Computed values

We ran DFT (PBEsol) on orthorhombic Ag2HOI in Pnma and found that its volume is 20.3 Å³ per atom. When trigonal Be2Cd4Se3Te3 in P3m1 is calculated with PET-OMAD-S (machine-learned potential), the volume is 27.1 Å³ per atom. When a freestanding sheet of NaSbSeTe is calculated with DFT (PBEsol), the energy of formation is -0.49 eV per atom. When orthorhombic SiO2 in Pna21 (-1.5% strain applied along the [001] axis) is calculated with DFT (PBE), the calculated smallest direct gap is 5.686 eV. When unstrained SiO2 (P42/mnm) is measured, the optical gap is 8.75 eV (single crystal, 290 K, optical absorption threshold). We ran DFT (PBE) on CdMgTe2 in P3m1 and found that its lowest optical phonon at the zone centre (negative if imaginary) is 33.78 cm⁻¹. When orthorhombic In2TeS in Fmmm is calculated with PET-MAD-S 1.6 (machine-learned potential) (remark: without LO-TO splitting), the top optical phonon is 309 cm⁻¹. We ran HSE06@PBE on HfZrO4 in P21/m and found that its calculated band gap is 6.24 eV. When orthorhombic Cu3VSe2S2 in Cmm2 (under biaxial strain of -1.2% in the (010) plane) is calculated with DFT (PBE) (remark: doubtful), the mean electron mass is 1.55 electron masses. When Cs2CuAlCl6 in Fm-3m is calculated with PBE+D4+U, the volume is 24.9 Å³ per atom. When a freestanding sheet of GeSb2S4 (lattice parameters set to GeSb2Se4 values) is calculated with rev-vdW-DF2, the mean distance to the nearest neighbour is 2.689 Å, the height between the outermost atoms is 9.652 Å and the mean distance from the S site to its first shell of neighbours is 2.757 Å. When Ba2ZrPbO6 in P4/mmm is calculated with DFT (PBEsol), the energy of formation is -2.58 eV per atom. We ran Buckingham (force field) on anatase TiO2 in I41/amd (uniaxial [110] strain of +1%, laterally clamped) and found that its energy relative to the unstrained cell is 1.062 meV/atom and its uniaxial stress, positive in tension is 3.006 GPa. We ran HSEsol on orthorhombic SnHfS3 in Pnma and found that its calculated band gap is 1.42 eV. When hexagonal CaCdGe in P-62m is calculated with r2SCAN meta-GGA, the calculated band gap is 0.00 eV. When tetragonal CaMn2B2O6 in I4/mcm is calculated with PBE+U, the net moment is 0.00 μB per atom. When Al in Fm-3m (at 3 GPa) is calculated with EAM (force field), the volume is 16.0 Å³ per atom. Experiment gives Al (Fm-3m) at ambient pressure a volume of 16.41 Å³/atom (diffraction). When orthorhombic TaRuP2 in Pmm2 is calculated with PET-MAD-S 1.6 (machine-learned potential), the bulk modulus is 201 GPa. We ran LAK on monoclinic CuIn4AuSn4 in C2 (remark: doubtful: it includes the strain energy of another functional's geometry) and found that its energy of formation is 0.12 eV per atom. We ran DFT-LDA on orthorhombic BaSrRu2O6 in Amm2 and found that its volume is 12.2 Å³ per atom. When trigonal Si2GeSn in P3m1 (uniaxial [1-100] strain of -2.25%, laterally clamped) is calculated with DFT (PBEsol) (remark: without LO-TO splitting), the top optical phonon is 450 cm⁻¹. We ran PBE+D3(BJ) on rhombohedral MgSiPAs in R3m (under biaxial strain of +3% in the (0001) plane) and found that its density of states within about 0.2 eV of the Fermi level is 0.315 states/eV per atom, its mean Fermi velocity is 2.927 10⁵ m/s and its mean in-plane stress, positive in tension is 2.423 GPa. When monoclinic Fe5Ni in C2/m is calculated with MEAM (force field), the shear modulus (Hill average) is 69.94 GPa, the Young's modulus (Hill average) is 184.8 GPa, the Poisson's ratio (Hill average) is 0.321, the longitudinal speed of sound in a polycrystal is 5.765 km/s, the transverse speed of sound in a polycrystal is 2.958 km/s and the elastic Debye temperature is 434.5 K. When orthorhombic Al2TiO5 in Cmc21 (+2% strain applied along the [010] axis) is calculated with DFT (PBEsol), the longest distance from Ti to its first shell of neighbours is 2.172 Å and the mean transverse strain is -0.493 %. We ran DFT-LDA on hexagonal LiInO2 in P63/mmc (remark: without LO-TO splitting) and found that its top optical phonon is 934 cm⁻¹. We ran PET-OMat-S+D3(BJ) (machine-learned potential) on thortveitite-type In2Si2O7 and found that its lowest optical phonon at the zone centre (negative if imaginary) is 103.3 cm⁻¹. We ran DFT (PBE) on trigonal SnSiGe2 in P3m1 (under biaxial strain of -1.6% in the (0001) plane) and found that its energy relative to the unstrained cell is 5.863 meV/atom and its mean in-plane stress, positive in tension is -2.276 GPa. We ran r2SCAN meta-GGA on rhombohedral Al6MoO12 in R-3 (+3.38% shear deformation between [11-20] and [1-100]) (remark: doubtful: the result may have an error that comes from the set-up or the analysis) and found that its mean electron mass is 4.99 electron masses. When monoclinic Ge5C3 in Cm (under biaxial strain of +3% in the (001) plane) is calculated with GFN1-xTB (tight binding), the volume is 16.0 Å³ per atom. When tetragonal LuScN2 in P4/mmm is calculated with SevenNet-l3i5 (machine-learned potential), the volume is 12.5 Å³ per atom. When rock-salt CdTe is calculated with DFT (PBEsol), the lattice constant a is 6.003 Å, the density is 7.369 g/cm³ and the mean distance to the nearest neighbour is 3.002 Å. In the lab, CdTe (sphalerite, F-43m) shows a density of 5867 kg/m³. We ran GLLB-SC on orthorhombic Sr2ZrTiO6 in Pmm2 and found that its mean electron mass is 1.88 electron masses. We ran DFT-LDA on trigonal GeBi4Te7 in P-3m1 (under biaxial strain of +2% in the (0001) plane) (remark: doubtful: the gap is so narrow that the bands may be inverted) and found that its hole mass (harmonic mean over directions) is 0.077 m_e.